{"compound": "HfTi₂SnC₄", "space_group": "P3m1, No. 156", "method": "HSE06", "calculated band gap [eV]": 1.51}
{"compound": "YLu₂F₃Br₆", "space_group": "C2/m, No. 12", "system": "+0.5% axial strain in the [001] direction", "method": "CAM-B3LYP+SOC", "calculated band gap [eV]": 7.72}
{"compound": "NBrCl", "space_group": "P-1", "method": "r²SCAN+D3(BJ)", "lattice constant a [Å]": 3.956, "lattice constant b [Å]": 6.522, "lattice constant c [Å]": 6.890, "density [g/cm³]": 2.635, "mean distance to the nearest neighbour [Å]": 1.961, "mean distance from Br to its 2 nearest neighbours [Å]": 2.395}
{"compound": "Ir₃Au", "space_group": "R3̄m, No. 166", "system": "(0001)-plane biaxial strain: +2%", "method": "HSE06", "remark": "without LO-TO splitting", "highest zone-center phonon frequency [cm⁻¹]": 200}
{"compound": "ScLaNi₄", "space_group": "F4̄3m, No. 216", "method": "r2SCAN", "electron-phonon coupling constant λ": 0.215, "electrons' mean free path at 300 K [nm]": 6.761}
{"compound": "Ag₆Ga", "space_group": "C2/m, No. 12", "method": "MACE-MPA-0 (machine-learned potential)", "shear modulus (Hill average) [GPa]": 19.74, "Young's modulus (Hill average) [GPa]": 54.55, "Poisson's ratio (Hill average)": 0.381, "longitudinal speed of sound in a polycrystal [km/s]": 3.281, "transverse speed of sound in a polycrystal [km/s]": 1.437, "elastic Debye temperature [K]": 185.1}
{"compound": "NbSn₂PtTe₈", "space_group": "P2/m, No. 10", "method": "HSE12s", "density of states within about 0.4 eV of the Fermi level [states/eV per atom]": 0.399}
{"compound": "YAg", "space_group": "Pm-3m", "method": "PET-OMAD-S (machine-learned potential)", "bulk modulus [GPa]": 68, "experimental value": "bulk modulus 70.1 GPa (single crystal, from measured single-crystal elastic constants)"}
{"compound": "V₂MoRu", "space_group": "Fm3̄m, No. 225", "method": "HSE06", "formation energy [eV per atom]": -0.39}
{"compound": "Cd₃ZnSe₄", "space_group": "Amm2, No. 38", "system": "under +3.6% shear between [010] and [100]", "method": "r²SCANh", "calculated smallest direct gap [eV]": 1.624, "energy relative to the unstrained cell [meV/atom]": 1.156, "shear stress [GPa]": 0.380}
{"compound": "Ga₃Al₂N₃P₂", "space_group": "R3m, No. 160", "method": "r²SCAN+SOC", "formation energy [eV per atom]": -0.56}
{"compound": "Mg₂Cd₃ZnO₆", "space_group": "C2, No. 5", "method": "r2SCAN", "volume [Å³ per atom]": 17.0}
{"compound": "LaCu₂Ga₂", "space_group": "I4/mmm, No. 139", "method": "PET-OMat-S (machine-learned potential)", "lowest optical phonon at the zone centre (negative if imaginary) [cm⁻¹]": 32.48}
{"compound": "Y₃CuSe₆", "space_group": "P1̄, No. 2", "method": "BLYP", "density of states within about 0.2 eV of the Fermi level [states/eV per atom]": 0.206}
{"compound": "Ba₂FeInO₆", "space_group": "Fm3̄m, No. 225", "method": "MACE-MPA-0 (machine-learned potential)", "remark": "not the ground state", "shear modulus (Hill average) [GPa]": 56.24, "Young's modulus (Hill average) [GPa]": 144.3, "elastic constant C11 [GPa]": 183.2, "elastic constant C12 [GPa]": 74.44, "elastic constant C44 [GPa]": 57.52, "Poisson's ratio (Hill average)": 0.283}
{"compound": "ZnCuSb₂", "space_group": "Amm2, No. 38", "method": "r2SCAN", "density of states within about 0.2 eV of the Fermi level [states/eV per atom]": 0.294, "mean Fermi velocity [10⁵ m/s]": 10.61, "Drude plasma energy (mean over directions) [eV]": 6.887, "resistivity times mean free path, ρλ (mean over directions) [10⁻¹⁶ Ω m²]": 12.80}
{"compound": "Cd₆Si₂N", "space_group": "Fm3̄m, No. 225", "method": "r2SCAN", "formation energy [eV per atom]": 0.46}
{"compound": "In3BP4", "space_group": "Pmm2", "system": "on the lattice of Ga3BP4", "method": "HSE06", "calculated smallest direct gap [eV]": 0.796}
{"compound": "Ba₂AgPO₆", "space_group": "I4/m, No. 87", "method": "SevenNet-l3i5 (machine-learned potential)", "remark": "doubtful: it relaxed to a cell whose proportions differ from the given one's by over 8%", "formation energy [eV per atom]": -1.78}
{"compound": "LiB", "space_group": "P6₃/mmc, No. 194", "method": "SOGGA", "remark": "without LO-TO splitting", "highest zone-center phonon frequency [cm⁻¹]": 1413}
{"compound": "CdI2-type VI₂", "space_group": "P3̄m1, No. 164", "system": "under uniaxial strain of +3% in the [11̄00] direction, other dimensions fixed", "method": "HSE06+D3", "largest spin moment on one atom [μB]": 2.704, "energy relative to the unstrained cell [meV/atom]": 5.617, "uniaxial stress, positive in tension [GPa]": 1.630}
{"compound": "double perovskite Sr₂AlNbO₆", "system": "(111)-plane biaxial strain: +2%", "method": "PBEsol", "volume [Å³ per atom]": 12.1}
{"compound": "Zr₃HfTi₂Ge₂Si", "space_group": "Amm2, No. 38", "method": "HSE06", "calculated band gap [eV]": 0.00}
{"compound": "HfMnFe₆Al₄", "space_group": "C2/m, No. 12", "method": "rVV10", "density of states within about 0.4 eV of the Fermi level [states/eV per atom]": 1.174, "spin polarisation near the Fermi level [%]": -14.37, "largest spin moment on one atom [μB]": 2.036}